DFT results

Ru5AuGa6 in Immm, neutral Ga vacancy (next to 1 Au, 6 Ga and 7 Ru), 24-atom cell | HISS | density of states within about 0.4 eV of the Fermi level: 0.339 states/eV per atom
AgGaS2 in Pna2_1, no. 33 | optB88-vdW | computed widest gap near the Fermi level: 1.139 eV | computed gap between filled and empty levels: 1.139 eV [experiment: AgGaS2 (Pna21): band gap = 2.7 eV (nanostructure, 295 K, optical absorption)]
InSiO3 in P-31m, no. 162 | PBEsol | elastic Debye temperature: 467.9 K
Li5CuO4 in C2/m, no. 12, cadmium atom occupying a copper lattice site, 1 in 7 | r2SCAN | substitution energy: 0.8 eV
YPt2Cu in P4/mmm, no. 123 | r2SCAN | lattice constant a: 4.128 Å | lattice constant c: 3.918 Å
CaSn2Te3 in P-3m1, no. 164, (11-20) surface plane, 11.1 Å film | HISS | computed smallest direct gap: 0.846 eV
LiAgGa2S4 in I-4, no. 82 | r2SCAN | volume: 21 Å³ per atom
Sr2Zn4GaSn3 in P-4m2, no. 115, bismuth atom occupying a tin lattice site (4-fold site), 1 in 12 | r2SCAN | substitution energy: 0.3 eV